formula; space group; case; method; atomic volume [Å³ per atom]; experiment
Ta2TiWCo8; P-4m2; -; EAM (force field); 13.0; -
CdMg2H6; Fm-3m; -; PBEsol; 9.1; -
V3WO8; Cmmm; +2% (001) biaxial strain; PBEsol; 10.3; -
Cs2GeTe2; Ibam; -; r2SCAN; 47.2; -
MoW4TaAs6; P3m1; -; SevenNet-0 (machine-learned potential); 18.1; -
PbFeTeO6; P312; -; PBEsol; 13.2; -
Ca4Ir4Ga2SiGe; I4mm; -; PET-OMat-S (machine-learned potential); 20.9; -
As; Pm-3m; -; r²SCAN+D3(BJ); 19.7; As (R-3m): volume 21.52 Å³/atom (299 K, diffraction)
Ga2AsBi; I-42d; under 3 GPa; PBEsol; 25.5; -
Al3In4Sb7; R3m; ordered R3m structure with 14% unlike-atom pairs; r2SCAN; 32.7; -
TaRb3SeTe3; Cm; ordered Cm structure with 47% unlike-atom pairs; HSE06; 42.9; -
GaNi9Ge2; I4/mmm; ordered I4/mmm structure with 56% unlike-atom pairs; r2SCAN; 11.1; -
ordered Cd0.25Zn0.75O; Cm; -; PBEsol; 12.9; -
In3Ag2Ni; P3m1; -; PBEsol; 19.1; -
Tl2MnSiS4; I-42m; -; HISS; 24.1; -
RbNa5As2; Immm; -; PBEsol; 31.3; -